| compound | symmetry | lab value | theory | remark | result |
|---|---|---|---|---|---|
| HgScF3 | Pm-3m, no. 221 | - | rev-vdW-DF2 | - | volume 15.0 Å³ per atom |
| FeCu3 | P4/mmm, no. 123 | - | r2SCAN | - | volume 11.8 Å³ per atom |
| Hg2(CN2)Cl2 | P21/c, no. 14 | volume = 19.75 Å³/atom (diffraction) | r2SCAN | - | volume 20.4 Å³ per atom |
| Yb3InN | Pm-3m, no. 221 | - | r2SCAN | the magnetic order is undecided | magnetic moment 0.00 μB per atom |
| Bi2InS4I | C2/m, no. 12 | - | r2SCAN, of the electrons alone | - | birefringence 0.524; refractive index 3.013 |
| Ti2ReGe2 | P4/mbm, no. 127 | - | r2SCAN | - | density 9.32 g/cm³; cohesive energy 5.42 eV/atom; states at Fermi level 0.546 per eV per atom |
| MgBeSi2C3 | P63/mmc, no. 194 | - | r2SCAN | - | volume 9.7 Å³ per atom |
| Zr3Al4C6 | R-3m | - | r2SCAN | - | formation energy -0.58 eV per atom |
| BeB2C2 | Pmm2, no. 25 | - | LDA | - | depth of absorption at 30.4 nm by TDDFT 42.9 nm; depth of absorption at 58.4 nm by TDDFT 7.6 nm; reflectance at 30.4 nm by TDDFT 1.09 %; reflectance at 58.4 nm by TDDFT 26.8 % |
| LaLuAl2O6 | P21/m, no. 11 | - | r2SCAN | - | volume 10.5 Å³ per atom |
| LiCoTe2 | P-3m1 | - | PBE | - | density 6.51 g/cm³; energy above competing phases 77 meV/atom; cohesive energy 3.29 eV/atom; states at Fermi level 0.40 per eV per atom |
| LiInSb | F-43m, no. 216 | - | r2SCAN | - | volume 28.7 Å³ per atom |
| Li3VO4 | I-42m | - | r2SCAN, static, by perturbation theory | - | powder-averaged static d 1.73 pm/V; largest static d for like polarisations 2.36 pm/V |
| KLuF4 | Cmcm | - | r2SCAN, of the electrons alone, at long wavelengths | - | refractive index 1.390; birefringence 0.002 |
| CaMg3Pd2 | P6/mmm | - | PBEsol | - | density 4.41 g/cm³; states at Fermi level 0.46 per eV per atom |
| Li3SbS3 | R3m | - | TASK | - | calculated excess of the least direct gap over the band gap in TASK 0.10 eV |